DFT results

PBEsol gives CuUSb2 (P4/nmm) a volume of 21.4 Å³ per atom. r2SCAN+SOC predicts that Nb2MoZn (P4/mmm) has a density of states within about 0.4 eV of the Fermi level of 0.532 states/eV per atom. BLYP predicts that PuH3 (plutonium(III) hydride) (P6_3/mmc) (remark: not the ground state) has a density of states within about 0.4 eV of the Fermi level of 1.036 states/eV per atom, a spin polarisation near the Fermi level of 95.44 % and a largest spin moment on one atom of 4.872 μB. SCAN predicts that K3Cs3Te2SSe3 (R3) has an electron effective mass of 0.42 electron masses. HISS predicts that the (010) surface plane of Ag6Au2Sb (Immm) (d_slab = 13.0 Å) has a work function of 4.04 eV. HSE06 gives a gallium atom occupying an arsenic lattice site (3-fold site) in As2Se3 (diarsenic triselenide) (C2/m) (substituted fraction x = 1/12) (remark: doubtful: it includes the strain energy of another functional's geometry) a substitution energy of -0.88 eV. PBEsol+SOC gives Nb substituting for Mg in Mg2Si (Fm-3m) (2.5% Nb) (remark: doubtful: the moment doesn't fit the electron count, so bands are partly filled on this k-mesh) a theoretical widest gap near the Fermi level of 0.222 eV and a theoretical gap between filled and empty levels of 0.000 eV. Experiment gives undoped Mg2Si (Fm-3m) a band gap of 0.71 eV (polycrystal). r²SCAN predicts that a manganese atom occupying a tantalum lattice site in CoTa3 (Pm-3n) (substituted fraction x = 1/24) (remark: doubtful) has a density of states within about 0.4 eV of the Fermi level of 0.692 states/eV per atom, a spin polarisation near the Fermi level of 2.33 %, a net spin moment of the cell of 2.425 μB and a largest spin moment on one atom of 2.785 μB. HISS predicts that Sn2HfSc3C2 (P3m1) has a density of states within about 0.4 eV of the Fermi level of 0.265 states/eV per atom. r²SCAN gives Ti2Ni2GeSi (Pmc21) a formation energy of -0.79 eV per atom. r²SCAN predicts that Pb substituting for Ti in Ti2GaN (P63/mmc) (1 in 16) has a lattice constant a of 3.013 Å, a lattice constant c of 13.62 Å, a mean distance from the doped site to its 3 nearest neighbours of 2.672 Å and a change in volume per atom of 3.842 %. PBEsol+SOC predicts that Hf substituting for Zn in wurtzite ZnS (P63mc) (1 in 18) (remark: doubtful: the moment doesn't fit the electron count, so bands are partly filled on this k-mesh) has a net spin moment of the cell of 1.717 μB, a largest spin moment on one atom of 0.845 μB and a largest orbital moment on one atom, in size of 0.209 μB. MACE-MPA-0 (machine-learned potential) predicts that a gallium atom occupying a boron lattice site (site 4 of 5) in In2B5N7 (Cm) (substituted fraction x = 1/15) has a substitution energy of 1.25 eV. HSE06 predicts that an arsenic atom occupying a tellurium lattice site (site 2 of 3) in ordered Ba0.8Sr0.2Te (R-3m) (substituted fraction x = 1/20) has a net spin moment of the cell of 1 μB. r2SCAN+SOC gives MoV2Nb8 (C2/m) a density of states within about 0.4 eV of the Fermi level of 1.249 states/eV per atom. r²SCAN gives RuTiSi (Pnma) a lattice constant a of 6.123 Å, a lattice constant b of 3.975 Å and a lattice constant c of 7.111 Å. r2SCAN50 gives Sn2Cd2P3Sb (C2) a theoretical band gap of 2.72 eV. PBEsol gives a (001)-oriented slab of InTi (approximately 10 Å in thickness, {10-10}-oriented in the parent hexagonal frame, gold in place of the outermost indium) a work function of 4.42 eV. HSE06 gives the (001) surface plane of rutile titanium(IV) oxide (d_slab = 7.4 Å) an electron affinity of 3.50 eV. As measured, TiO2 (rutile, P42/mnm) has an electron affinity of 3.9 eV (approximate). MS0 gives a (100)-oriented slab of Co2CaSi2 (around 10 Å in thickness) a work function of 3.99 eV. PBEsol gives Al5P2Sb3 (I-4m2) a hole mass (harmonic mean over directions) of 0.225 m_e, a shear modulus (Hill average) of 33.87 GPa, a Young's modulus (Hill average) of 86.43 GPa, an elastic constant C11 of 117.4 GPa and an elastic constant C12 of 28.22 GPa. PBEsol gives a rubidium atom occupying a potassium lattice site in rinneite (FeNaK3Cl6) (substituted fraction x = 1/12) a net spin moment of the cell of 16 μB and a largest spin moment on one atom of 3.495 μB. r2SCAN-L predicts that Al5Rh2 (P6_3/mmc) has a density of states within about 0.4 eV of the Fermi level of 0.172 states/eV per atom. r2SCAN+D3(BJ) predicts that Cd substituting for Mg in Mg2Cu3P (P63/mmc) (1 in 12) has a substitution energy of 0.68 eV.